DFT results

tetragonal NbCo3Al2 (P4/mmm) was studied in GGA-PBEsol, where its bulk modulus B equals 206 GPa.

tetragonal RhPdZnAl (P4mm) (pressure: 3 GPa) was studied in HSE06 hybrid DFT, where its density of electronic states g(E) within roughly 0.2 eV on either side of the Fermi level equals 0.208 states/eV per atom and its avg. Fermi velocity v_F equals 8.201 10⁵ m/s.

tetragonal Zr2Al (I4/mmm) was studied in r2SCAN meta-GGA, where its volume per atom equals 20.7 Å³/atom.

monoclinic GaAlSb2 (P2_1/m) was studied in GGA-PBEsol (remark: without LO-TO splitting), where its ω_max(Γ) equals 321 cm^-1.

tetragonal Li4OBrI (I4mm) was studied in HSE06 hybrid DFT, where its formation energy per atom equals -1.70 eV atom⁻¹.

tetragonal NaLi3Te2 (P-4m2) was studied in GGA-PBEsol (remark: doubtful), where its conduction-band effective mass equals 0.41 m_e.

Within optB88-vdW, orthorhombic BaSrCa2Ge2 (Pmn2_1) (at the lattice parameters of BaSrCa2Sn2) is found to have a calculated smallest direct gap of 0.317 eV.

In experiments on unstrained AlAs (zinc blende, F-43m), the highest zone-centre phonon is 363 cm⁻¹ (Raman). zinc blende AlAs ((001) plane strained biaxially by -0.75%) was studied in GGA-PBEsol (remark: without LO-TO splitting), where its ω_max(Γ) equals 358 cm^-1.